{"compound": "Be3Hg2S3Te2", "space_group": "I-4m2, No. 119", "method": "GGA-PBEsol", "volume [Å³/atom]": 21.4}
{"compound": "Ga2Al2BAs5", "space_group": "R3m, No. 160", "system": "-3.6% strain applied along the [0001] axis", "method": "GGA-PBEsol", "energy relative to the unstrained cell [meV/atom]": 12.98, "uniaxial stress, positive in tension [GPa]": -5.433}
{"compound": "C6H13ClN2", "space_group": "Cmc21, No. 36", "system": "pressurized to 1 GPa", "method": "HSE06+D3(BJ)", "volume [Å³/atom]": 7.6, "expt.": "C6H13ClN2 (Cmc21) at ambient pressure: volume 8.63 Å³/atom (295 K, diffraction)"}
{"compound": "NbZrSTe3", "space_group": "P3m1, No. 156", "system": "at the lattice parameters of NbPtSTe3", "method": "HSE", "theoretical band gap [eV]": 0.00}
{"compound": "RuAg2Cu3", "space_group": "P3m1, No. 156", "method": "WC", "density of states within about 0.2 eV of the Fermi level [states/eV per atom]": 0.656, "largest spin moment on one atom [μB]": 0.404}
{"compound": "Co2Ir", "space_group": "I4/mcm, No. 140", "method": "HSE", "density of states within about 0.2 eV of the Fermi level [states/eV per atom]": 0.448, "spin polarisation near the Fermi level [%]": -34.61, "largest spin moment on one atom [μB]": 2.324}
{"compound": "Pd4Al", "space_group": "I4/m, No. 87", "method": "PBEsol+DMFT", "theoretical band gap [eV]": 0.00}
{"compound": "Hf2Sn", "space_group": "I4/mmm", "system": "+1.5% biaxial strain in the (001) plane", "method": "MN15-L", "remark": "doubtful: the average over energy may be far from the value at the Fermi level itself, and can even change the other way", "density of states within about 0.2 eV of the Fermi level [states/eV per atom]": 0.460}